Within DFT (PBEsol), CdS (P3121, #152) (remark: doubtful) is found to have a volume of 22 Å³ per atom. In the lab, CdS (F-43m) shows a volume of 24.81 Å³/atom (diffraction). Ti2NbCo6Ni3 (R3m, #160) (+0.5% biaxial strain parallel to (11-20)) was studied in DFT (PBEsol), where its density of states within about 0.4 eV of the Fermi level equals 1.138 states/eV per atom, its energy relative to the unstrained cell equals 0.795 meV/atom and its mean in-plane stress, positive in tension equals 2.175 GPa. Within DFT (r2SCAN), CdSn2Se3 (I4/mmm) is found to have a formation energy of -0.5 eV per atom. Within DFT (PBEsol), Ag6BiSbTe4Se4 (P1, #1) is found to have a density of states within about 0.4 eV of the Fermi level of 0.470 states/eV per atom. C7H6N4S (P-1, #2) (at p = 0.5 GPa) was studied in DD-RSH-CAM, where its theoretical smallest direct gap equals 4.295 eV. Within hybrid DFT (HSE06), Pd2Cu3In2 (C2/m, #12) is found to have a shear modulus (Hill average) of 30.92 GPa, a Young's modulus (Hill average) of 85.26 GPa, a Poisson's ratio (Hill average) of 0.379, a longitudinal speed of sound in a polycrystal of 4.032 km/s, a transverse speed of sound in a polycrystal of 1.783 km/s and an elastic Debye temperature of 240.6 K. C7H3ClN2O2 (P-1, #2) (at p = 3 GPa) was studied in HSE06+D3(BJ), where its volume equals 11 Å³ per atom. In the lab, C7H3ClN2O2 (P-1) at ambient pressure shows a volume of 12.91 Å³/atom (294 K, diffraction). Within DFT (PBEsol), Pb2YSbO6 (Fm-3m, #225) (in the Ba2YSbO6 lattice) is found to have an electron effective mass of 0.30 electron masses. WGe2 (P6222, #180) was studied in SCAN, where its formation energy equals 0.2 eV per atom. Within r2SCAN+SOC, Pd4Co5 (I4/mmm, #139) (non-spin-polarized) is found to have a theoretical band gap of 0.0 eV. Within DFT-LDA, Y2CoWO6 (R-3, #148) (magnetic ordering: ferromagnetic) is found to have a magnetic moment of 0.3 μB per atom. Within HISS, Ca2NiN2 (C2/m, #12) (uniaxial strain ∥ [010]: -1%) (remark: doubtful) is found to have a theoretical smallest direct gap of 0.877 eV. SnS2 (Fd-3m, #227) (at p = 3 GPa) was studied in DFT (PBEsol), where its electron effective mass equals 0.35 electron masses. SnCdGe2As4 (P1, #1) was studied in hybrid DFT (HSE06), where its density of states within about 0.4 eV of the Fermi level equals 0.154 states/eV per atom. Within MACE-MPA-0 (machine-learned potential), V2Nb2Ge3 (R-3m) is found to have a lowest optical phonon at the zone centre (negative if imaginary) of 49.81 cm⁻¹. EuSe2 (P4/nmm) was studied in PBEsol+SOC, where its magnetic moment equals 2.1 μB per atom. Experiment gives EuSe2 (tetragonal, I4/mcm) a saturation moment per atom of 2.333 μB (single crystal, in a saturating field, 2 K, isothermal magnetisation). Ti5Mo (Amm2, #38) was studied in vdW-DF2 (remark: doubtful: it includes the strain energy of another functional's geometry), where its formation energy equals 0.0 eV per atom. NiCrSb2 (P63/mmc, #194) was studied in DFT (PBEsol) (remark: not the ground state), where its elastic constant C13 equals 66.04 GPa, its elastic constant C33 equals 153.8 GPa, its elastic constant C44 equals 72.54 GPa, its largest spin moment on one atom equals 2.267 μB, its Poisson's ratio (Hill average) equals 0.262 and its longitudinal speed of sound in a polycrystal equals 4.095 km/s. Co3IrNi2 (P2/m) was studied in DFT (r2SCAN), where its bulk modulus equals 214 GPa. Within PET-OMat-S (machine-learned potential), In3Ag2Co2Sb3 (P3m1) is found to have an elastic constant C44 of 28.58 GPa, a Poisson's ratio (Hill average) of 0.342, a longitudinal speed of sound in a polycrystal of 3.480 km/s, a transverse speed of sound in a polycrystal of 1.707 km/s and an elastic Debye temperature of 203.7 K. Within r2SCAN0, RbAuF6 (R-3, #148) is found to have a theoretical band gap of 5.6 eV. ZrMn2Al5 (I4/mmm, #139) was studied in DFT (PBEsol), where its volume equals 15 Å³ per atom. Within vdW-DF-cx, C4H12I4N2 (P-1, #2) is found to have a volume of 14 Å³ per atom. As measured, C4H12I4N2 (P-1) has a volume of 14.74 Å³/atom (295 K, diffraction). In2SiSTe2 (P3m1, #156) was studied in optPBE-vdW, where its volume equals 28 Å³ per atom.